First-principles data

crystal & symmetry & method & compression modulus [GPa] & experimental value \\
\hline
Ge$_{7}$Si$_{5}$ & Cm, no. 8 & PET-MAD-S 1.6 (machine-learned potential) & 76 & - \\
L12 PtAu$_{3}$ & Pm$\bar{3}$m, no. 221 & r²SCAN & 179 & - \\
In4PAs2Sb & Cmmm & PET-OMat-S (machine-learned potential) & 56 & - \\
Zn$_{2}$SeTe & P3m1, no. 156 & PBEsol & 56 & - \\
Ba$_{2}$SnTiO$_{6}$ & P4/mmm, no. 123 & rigid-ion Morse (force field) & 158 & - \\
Fe$_{4}$CoNi$_{3}$ & Cmmm, no. 65 & PET-OMat-S (machine-learned potential) & 160 & - \\
Sc$_{3}$P$_{2}$ & P4/m, no. 83 & MACE-MPA-0 (machine-learned potential) & 91 & - \\
rocksalt tin telluride & - & PBE & 41 & bulk modulus = 37.8 GPa (isotropic average of measured elastic constants) \\
Zr$_{4}$Sc$_{2}$GaTe$_{2}$ & Amm2, no. 38 & PET-OMat-S (machine-learned potential) & 96 & - \\
InGaNAs & R3m, no. 160 & PET-OMat-S (machine-learned potential) & 80 & - \\
PaPt$_{3}$ & P6$_{3}$/mmc, no. 194 & MACE-MPA-0 (machine-learned potential) & 215 & - \\
HgZnSeS & P3m1 & Stillinger-Weber (force field) & 68 & - \\